Simulation summary

PET-OMat-S (machine-learned potential) predicts that rhombohedral FeCo2Ni(11-20) surface in R3m, #160 (d_slab = 6.2 Å) has a surface formation energy of 2.44 J/m².
SOGGA gives a two-dimensional crystal of monoclinic CaTlI3 in P21/m, #11 (1L nanosheet) an ionisation energy of 5.86 eV.
rVV10 predicts that Se substituting for Si in orthorhombic SiS2 in Ibam (1 in 12) has a substitution energy of 3.54 eV.
DFT-PBEsol predicts that Y2Pt2Bi in P4/mbm has a lowest ω_opt(Γ) (< 0 if imaginary) of 52.73 cm-1.
r²SCAN+SOC predicts that Ti_Hf in AlB2-type hafnium diboride in P6/mmm, #191 (on 1 of 8 sublattice sites) has a substitution energy of 0.08 eV.
MVS gives orthorhombic Nb3MoCN2(100) surface in Immm, #71 (d_slab = 10.9 Å) a work function of 3.32 eV.
DFT (LDA) predicts that a two-dimensional crystal of monoclinic thiodithiazyl dichloride in P21, #4 (1L nanosheet) has a conduction-band effective mass of 0.90 m_0.
hybrid DFT (HSE06) gives trigonal BaSbAsO6(11-20) surface in P312, #149 (d_slab = 7.7 Å) a surface formation energy of 0.89 J/m².
DFT (r2SCAN) predicts that cubic KLaTa2O6 in Fm-3m, #225 has an a-axis lattice constant of 8.050 Å.
hybrid DFT (HSE06) gives monoclinic Hf6Zr2C3N5 in Cm, #8 an average DOS within approximately ±0.4 eV of the Fermi level of 0.208 states/eV per atom.
HSE03 gives monoclinic Ta4V4Pd in Cm, #8 a volume per atom of 15.5 Å³/atom.
rev-vdW-DF2 gives monoclinic Sn7Ge2Si7 in P2, #3 an average DOS within approximately ±0.4 eV of the Fermi level of 0.069 states/eV per atom.
HISS gives trigonal Cd2ZnSe3(10-10) surface in P31m, #157 (d_slab = 12.6 Å) a calculated band gap of 2.73 eV. In the lab, bulk Cd2ZnSe3 (alloy, P63mc) shows a band gap of 1.99 eV (295 K, photoluminescence).
hybrid DFT (HSE06) gives a Rb atom occupying a K lattice site in CrKNa2O4 in #121 (1 out of 4) an average DOS within approximately ±0.4 eV of the Fermi level of 0.000 states/eV per atom, a total magnetic moment per cell of 4 μ_B and a largest local spin magnetic moment μ_spin of 0.856 μ_B.
r²SCAN+D3(BJ) predicts that a two-dimensional crystal of tetragonal calcium hydride iodide in P4/nmm, #129 (3-layer) has an electron affinity of 2.69 eV.
SG4 predicts that Hg_i^{0} in orthorhombic Hg8STe7 in Fmm2, #42 (calculated in a cell of 32 atoms) has a calculated energy gap between occupied and unoccupied states of 0.116 eV.